DFT results

Q: What does DFT-PBEsol give for rock-salt BaS (Fm-3m) (+1.5% biaxial strain in the (001) plane, other dimensions held)?
A: The avg. NN distance rNN is 3.181 angstrom, the shortest S–X distance (X in the first shell) is 3.181 angstrom and the largest S–ligand distance in the first coordination shell is 3.229 angstrom.

Q: What does DFT-r2SCAN give for monoclinic B1 Mn1 O3 (C2/c, monoclinic)?
A: The magnetic moment is 0.8 μB per atom.

Task: estimate the WC result for a sheet of B2PN (+1.5% biaxial strain in its plane).
Answer: computed energy band gap 1.8 eV

Task: estimate the DFT-PBE result for orthorhombic B2 Hf1 Ti1 (Pmn2₁, orthorhombic).
Answer: average DOS within approximately ±0.2 eV of the Fermi level 0.504 states/eV per atom

Q: What does DFT-PBEsol give for triclinic As3 H2 Na1 O9 (P1̄, triclinic) (ε_biax = -0.5% in the (001) plane)?
A: The average volume per atom is 12 Å3/atom.
In experiments on unstrained As3 H2 Na1 O9 (P-1), the volume is 11.56 Å³/atom (diffraction).

Task: estimate the DFT-PBEsol result for orthorhombic Ba5 In4 S7 Te4 (Imm2, orthorhombic) (ε_biax = +1% in the (001) plane).
Answer: E_strained − E_unstrained 1.240 meV/atom and mean in-plane normal stress in the tension-positive convention 0.680 GPa

Task: estimate the PET-OMAD-S (machine-learned potential) result for tetragonal I6 Pb1 Sn1 Tl2 (P4/m, tetragonal).
Answer: formation enthalpy -0.6 eV atom⁻¹

Task: estimate the PET-OMat-S (machine-learned potential) result for A15 trivanadium silicide (Pm3̄n, cubic) (ε_biax = +3% in the (001) plane).
Answer: average volume per atom 13 Å3/atom
In experiments on unstrained V3Si (Pm-3n), the volume is 13.03 Å³/atom (diffraction).